Computed values

| Compound | Symmetry | System | Functional | Remark | E_vac − EF [eV] | lab value |
|---|---|---|---|---|---|---|
| Sr5Si4 | - | (010)-oriented film, slab thickness of about 7 Å | PBEsol | - | 3.14 | - |
| orthorhombic NiPd2Te2(110) surface | Ibam | thickness t = 10.9 Å | HSE06 | - | 4.66 | - |
| Ta4InSe4S4 | F-43m | (001) surface, 15.6 Å film | TM | - | 4.67 | - |
| cubic AlCuPt(110) surface | F-43m | thickness t = 10.2 Å | r2SCAN+SOC | - | 4.51 | - |
| tetragonal InIr2Nb2(100) surface | P4/mbm | thickness t = 11.5 Å | rev-vdW-DF2 | - | 4.48 | - |
| monoclinic Zn4Rh2Mg3(100) surface | C2/m | thickness t = 16.6 Å | HSE06 | - | 3.77 | - |
| Nb11Ta | - | (001)-oriented film, ~15 Å thick, outermost Nb replaced by W | HSEsol | - | 4.10 | - |
| IrRh3Cu3 | P63/m | (0001) surface, 10.8 Å film | r2SCAN+SOC | - | 5.12 | - |
| monoclinic Sn4Ni2Pd(110) surface | C2/m | thickness t = 3.9 Å | r²SCAN | - | 4.56 | - |
| orthorhombic In2IrBa(001) surface | Cmcm | thickness t = 12.1 Å | HSE06 | - | 3.41 | - |
| ZrPdAg | P63/mmc | (11-20) surface, 9.4 Å film | HSE06 | - | 3.99 | - |
| rhombohedral GaIrCaBa(11-20) surface | R3m | thickness t = 4.3 Å | HSE06 | - | 2.49 | - |
| monoclinic In2Au3Pd4(100) surface | C2/m | thickness t = 8.3 Å | HSE06 | - | 4.57 | - |
| GaAg6Au5 | - | (001)-oriented film, ~12 Å thick ({110} of the parent tetragonal lattice) | HSEsol | - | 4.65 | - |
| Sc7Rh2Se2 | - | (010) film, about 14 Å thick (on the ordered crystal's own axes), with Co for the outermost Rh | HSE06 | doubtful | 3.95 | - |
| trigonal GeS | P3m1 | free-standing 2D crystal, 5 monolayers | EV93 | doubtful | 5.67 | GeS (Pnma): work function = 5.32 eV (photoemission) |